| Compound | Symmetry | System | Theory | Remark | Highest zone-center phonon [cm-1] | experiment |
|---|---|---|---|---|---|---|
| As2Se3 | C2/m | - | PBE+D3(BJ) | without LO-TO splitting | 241 | - |
| C | Fd-3m | +1.2% biaxial strain in the (001) plane | PET-MAD-S 1.6 (machine-learned potential) | without LO-TO splitting | 1252 | unstrained C (diamond, Fd-3m): highest zone-centre phonon = 1332 cm⁻¹ (single crystal, T2g, Raman) |
| LaSi2 (lanthanum disilicide) | I4/mmm | - | PET-OMat-S (machine-learned potential) | without LO-TO splitting | 473 | - |
| zinc-blende aluminum phosphide | F-43m | +2.25% equibiaxial strain in (001) | GFN1-xTB (tight binding) | without LO-TO splitting | 355 | unstrained AlP (F-43m): zone-centre TO phonon = 54.6 meV, or 440 cm⁻¹ (300 K) |
| CdS (cadmium sulfide) | P3m1 | - | r²SCAN | without LO-TO splitting | 296 | CdS (F-43m): highest zone-centre phonon = 246 cm⁻¹ (film, 4.1 nm, 100 K, in situ resonant Raman) |
| HfZr2TiN4 | Pmm2 | - | SevenNet-l3i5 (machine-learned potential) | without LO-TO splitting | 538 | - |
| LiInCo4Se8 | F-43m | - | PBEsol | without LO-TO splitting | 332 | - |
| Ga2SiTe | P3m1 | -1% equibiaxial strain in (0001) | PBE+D3(BJ) | without LO-TO splitting | 397 | - |
| H2TaNbO6 | R-3 | - | PBEsol | without LO-TO splitting | 1247 | - |
| rock-salt gallium nitride | Fm-3m | -1.5% equibiaxial strain in (001) | GFN1-xTB (tight binding) | without LO-TO splitting | 160 | unstrained GaN (F-43m): highest zone-centre phonon = 552 cm⁻¹ |
| ordered MnSe0.5Te0.5 | P4/mmm | - | PBE | not the ground state; without LO-TO splitting | 189 | - |
| In2AlAs3 | Imm2 | - | revPBE | without LO-TO splitting | 330 | - |
| CsCl-type TiRu | - | - | PBEsol | without LO-TO splitting | 232 | - |
| ThC12 | Fm-3m | - | PBEsol | without LO-TO splitting | 982 | - |
| K2NaAlAs2 | Ibam | - | PBE | without LO-TO splitting | 314 | - |
| tetragonal strontium titanate | - | -1.5% equibiaxial strain in (001) | PET-OMat-S (machine-learned potential) | without LO-TO splitting | 807 | unstrained SrTiO3 (cubic perovskite, Pm-3m): highest zone-centre phonon = 546.1 cm⁻¹ (single crystal, 300 K, FTIR reflectivity) |
| SrBiSbO6 | P312 | at 20 GPa | PBE | without LO-TO splitting | 691 | - |
| CdZnSSe | P3m1 | -2.4% axial strain in the [0001] direction | r²SCAN | without LO-TO splitting | 289 | - |
| HfSnO4 | Cmmm | -2.4% axial strain in the [001] direction | PBEsol | without LO-TO splitting | 769 | - |
| MgCdZn2O4 | P3m1 | - | MACE-MPA-0 (machine-learned potential) | without LO-TO splitting | 550 | - |
| Ca2HfSnO6 | P4/mmm | - | MACE-MPA-0 (machine-learned potential) | without LO-TO splitting | 805 | - |
| antifluorite rubidium sulfide | Fm-3m | - | PBE | without LO-TO splitting | 136 | - |
| PtMg2 | Fm-3m | - | PET-OMat-S (machine-learned potential) | without LO-TO splitting | 268 | - |
| MoTl2B2 | Imm2 | - | PET-MAD-S 1.6 (machine-learned potential) | without LO-TO splitting | 816 | - |
| Zr6PtGa2 | P-62m | - | SevenNet-0 (machine-learned potential) | without LO-TO splitting | 188 | - |
| WS2 (tungsten disulfide) | P6_3/mmc | +3.6% biaxial strain in (0001), no Poisson relaxation | PBE+D3(BJ) | without LO-TO splitting | 418 | unstrained WS2 (P63/mmc): highest zone-centre phonon = 438.3 cm⁻¹ (powder, 300 K, infrared reflectance) |
| Al3PAs2 | Imm2 | - | revPBE+D3(BJ) | without LO-TO splitting | 443 | - |
| Cs3Sb (cesium antimonide) | Fm-3m | under 2 GPa pressure | LDA | without LO-TO splitting | 97 | - |
| IrPdSi2 | Pmn21 | - | MACE-MPA-0 (machine-learned potential) | without LO-TO splitting | 376 | - |
| Pb2ZrTiO6 (PZT 50/50) | Pmm2 | - | LDA | without LO-TO splitting | 732 | - |
| Al5GaN6 | P4/mmm | - | PET-OMAD-S (machine-learned potential) | without LO-TO splitting | 815 | - |
| Sb2SeTe2 | R3m | - | PET-OMAD-S+D3(BJ) (machine-learned potential) | without LO-TO splitting | 178 | Sb2SeTe2 (rhombohedral tetradymite-type, R-3m): highest zone-centre phonon = 168 cm⁻¹ (300 K, polarised micro-Raman) |